First-principles data

Crystal  Space group  System  Functional  Result  expt.
BaSrTi2O6 (BST 50/50)  Cm, No. 8  +3.6% [100]/[010] shear strain  SCAN  calculated direct gap Eg,dir 3.023 eV  BaSrTi2O6 (alloy, Pm-3m): smallest direct gap = 3.96 eV (film, optical transmittance)
WNb2TaC2  P3m1, No. 156  biaxial ε∥ = -1%, (0001) plane  MACE-MPA-0 (machine-learned potential)  mean atomic volume 13.4 Å³ per atom  -